First-principles data

Calculations on WPt5 in Amm2 with DFT (PBEsol) yield a volume of 15.1 A^3/atom.
Calculations on BiNa₂Te₄Y in P2/m, No. 10 with r2SCAN meta-GGA yield a volume of 32.4 A^3/atom.
In experiments on C9H11ClN2O (P-1) at ambient pressure, the volume is 10.41 Å³/atom (293 K, diffraction). Calculations on C₉H₁₁ClN₂O in P1̄, No. 2 (pressure: 1.5 GPa) with HSE06+D3 yield a volume of 9.1 A^3/atom.
Calculations on Au₂I₄NaTl in I222, No. 23 with PET-OMAD-S (machine-learned potential) (remark: doubtful: it relaxed to a cell whose proportions differ from the given one's by over 8%) yield a volume of 35.2 A^3/atom.
Calculations on Co₂Ni₃Pt in R3̄m, No. 166 with DFT (PBEsol) yield a volume of 11.3 A^3/atom.
Calculations on Rb3TaSe3Te in Cmc21 with HSE06 hybrid DFT yield a volume of 39.1 A^3/atom.
With DFT (PBEsol), we obtain for In3GaAs4 in I4/mmm (at 0.5 GPa) a volume of 21.6 A^3/atom.
Calculations on BiLa₂Te₂Y in Imm2, No. 44 with HSE12 yield a volume of 33.0 A^3/atom.
Measurements on NbS (P-6m2) find a volume of 15.55 Å³/atom (diffraction). Calculations on NbS (niobium(II) sulfide) in Fm3̄m, No. 225 with DFT-LDA yield a volume of 15.3 A^3/atom.
Calculations on SrCo3O4 in P4/mmm with DFT (PBEsol) (remark: doubtful) yield a volume of 12.7 A^3/atom.
With EAM (force field), we obtain for Co₃Ni in P6₃/mmc, No. 194 a volume of 11.1 A^3/atom.
With HSEsol, we obtain for Al₃Co₄Ni₂ in P3̄m1, No. 164 a volume of 11.5 A^3/atom.
Calculations on AsHfPd in P6̄2m, No. 189 with r2SCAN meta-GGA yield a volume of 16.9 A^3/atom.
Calculations on Mg₂PbSn₂Te₅ in I4mm, No. 107 with MACE-MPA-0 (machine-learned potential) yield a volume of 31.2 A^3/atom.
Calculations on Sc6NiZn5 in Immm with PET-OMat-S (machine-learned potential) yield a volume of 18.3 A^3/atom.
With DFT (PBEsol), we obtain for ZrTi2GeO8 in Cm a volume of 11.9 A^3/atom.